ordered Hf0.5Zr2.5N2 in #6 by PET-MAD-S 1.6 (machine-learned potential) → atomic volume 14.7 A^3/atom
ordered AlAs0.75P0.25 in #215 by PBE → atomic volume 22.8 A^3/atom
ordered WGe0.5Si1.5 in #38 by PBE → atomic volume 14.1 A^3/atom
Pb2SnSiGe4 in #38 by LDA → atomic volume 26.4 A^3/atom
4H-SiC in P63mc by r2SCAN → atomic volume 10.3 A^3/atom [experiment: SiC (24-layer polytype, R3m): volume = 10.37 Å³/atom (diffraction)]
CdMg2S3 in #36 by PBEsol → atomic volume 23.2 A^3/atom
NiMg3O4 in #221 by rigid-ion Morse (force field) (remark: not the ground state) → atomic volume 9.4 A^3/atom
ordered Cd0.25Zn0.75Se in #8 by Stillinger-Weber (force field) → atomic volume 23.9 A^3/atom
θ-aluminum oxide by rigid-ion Morse (force field) → atomic volume 8.9 A^3/atom [experiment: volume = 9.37 Å³/atom (diffraction)]
ordered AlP0.75As0.25 in #8 by r2SCAN → atomic volume 21.0 A^3/atom
rhombohedral lithium niobate in #161 by PBEsol → atomic volume 10.5 A^3/atom [experiment: volume = 10.55 Å³/atom (diffraction)]
Ag3LiSe2 in #12 by PBEsol → atomic volume 19.9 A^3/atom
W3GeSi5 in #42 by PBEsol → atomic volume 13.7 A^3/atom
GaInAl2Te4 in #23 by PET-OMAD-S (machine-learned potential) → atomic volume 27.4 A^3/atom
YScCu2 in P4/mmm by r2SCAN → atomic volume 18.9 A^3/atom
1T-cobalt ditelluride by rev-vdW-DF2 → atomic volume 22.4 A^3/atom [experiment: CoTe2 (Pnnm): volume = 21.60 Å³/atom (diffraction)]
RuSc3C4 in #71 by PET-OMat-S (machine-learned potential) → atomic volume 11.6 A^3/atom [experiment: volume = 11.51 Å³/atom (293 K, diffraction)]
Bi2Sb2STe2Se3 in #6 by PBE+D3(BJ) → atomic volume 28.7 A^3/atom
Heusler ScCu2In in Fm-3m by PET-OMat-S (machine-learned potential) → atomic volume 16.5 A^3/atom [experiment: volume = 16.09 Å³/atom (diffraction)]
AlBNAs in P-6m2 by PBEsol+D3(BJ) → atomic volume 14.6 A^3/atom
MgCdZn2O4 in P2/m by SevenNet-l3i5 (machine-learned potential) → atomic volume 11.0 A^3/atom
Bi2Pt2ScY in #115 by PW91 → atomic volume 24.5 A^3/atom
Ru2ZnGe in P4/mmm by PBEsol → atomic volume 13.3 A^3/atom
Al2GaAs3 in #44 by PBE → atomic volume 23.6 A^3/atom